AuO2F6 [P-1], +4.5% biaxial strain in the (001) plane, other dimensions held by rev-vdW-DF2 -> energy relative to the unstrained cell 3.100 meV/atom, mean in-plane stress, positive in tension 1.528 GPa
C5 Si3 [P4̄3m] by PET-OMat-S (machine-learned potential) -> volume 9 Å³/atom
O9 Pb3 Ti1 Zr2 [Pm], (001) in-plane biaxial strain of -2% by SevenNet-0+D3(BJ) (machine-learned potential) -> energy relative to the unstrained cell 5.328 meV/atom, mean in-plane stress, positive in tension -2.120 GPa
Co3 Ru1 Si4 [R3] by PBE -> energy of formation -0.6 eV/atom
Cu1 K5 Sb2 [R3̄m], (0001) in-plane biaxial strain of +2.4% by r2SCAN+D3(BJ)-ATM (remark: doubtful) -> hole mass (harmonic mean over directions) 1.123 m_e
Co1 Fe4 Ni1 [Pm], +2.25% [100]/[010] shear strain by PBE -> density of states within about 0.2 eV of the Fermi level 0.886 states/eV per atom, spin polarisation near the Fermi level -41.00 %, largest spin moment on one atom 2.547 μB
CrCoP [Pmn21] by PBE -> energy of formation -0.6 eV/atom
In3 O6 Y1 [R3] by PBE (remark: doubtful) -> hole mass (harmonic mean over directions) 3.422 m_e
Mo2 Re1 Te8 Ti1 [P6̄m2] by rev-vdW-DF2 -> lattice constant a 3.606 Å, lattice constant c 27.57 Å, density 7.740 g/cm³, mean distance to the nearest neighbour 2.736 Å
HfSiN2 [P-6m2] by PBE -> density of states at the Fermi level 0.104 states/eV per atom
Ta2NbPAs2 [Pm] by PBEsol -> energy of formation -0.3 eV/atom
Cu1 Fe2 O6 Sr3 [P4/mmm], (001) in-plane biaxial strain of +1.6% by PBE -> density of states within about 0.4 eV of the Fermi level 0.418 states/eV per atom, spin polarisation near the Fermi level -62.06 %, largest spin moment on one atom 2.978 μB
Br6 Cd1 Cs2 Pb1 [P4/mmm] by PBE -> mean electron mass 0.31 m_e
ScCrH2 [Pmmm], +1% uniaxial strain along [001] by PBE -> net moment 0.5 μB/atom
ordered Al₁.₅Ga₀.₅Se₃ [R3] by PBE -> volume 21 Å³/atom
MgZn3O4 [Pc] by rigid-ion Morse (force field) -> energy relative to the I-42m order 0.323 meV/atom
Fe1 Ni1 [P4mm] by MACE-MPA-0 (machine-learned potential) -> volume 11 Å³/atom; vs experiment: Fe1 Ni1 (P4/mmm): volume = 11.49 Å³/atom (diffraction)
lanthanum aluminium oxide [Imma], under uniaxial strain of -1% in the [001] direction by PBEsol -> mean electron mass 0.61 m_e
Ca1 O6 Pb1 Ru2 [I4̄2m] by PBE -> volume 12 Å³/atom
gallium monophosphide [R3̄m], (0001) in-plane biaxial strain of +0.75% by LDA -> energy relative to the unstrained cell 1.335 meV/atom, mean in-plane stress, positive in tension 1.430 GPa
Ta2Nb3N5 [C2/m], at 4 GPa by AM05 -> volume 10 Å³/atom
ordered Sc₀.₅Ga₀.₅N [P4/mmm], (100) in-plane biaxial strain of +1% by PBEsol -> volume 11 Å³/atom
Ag1 Cl4 Li3 [R3̄m] by SevenNet-l3i5+D3(BJ) (machine-learned potential) -> elastic constant C44 7.91 GPa
As3 Nb2 P5 W2 [Cm] by PET-OMat-S (machine-learned potential) -> bulk modulus 139 GPa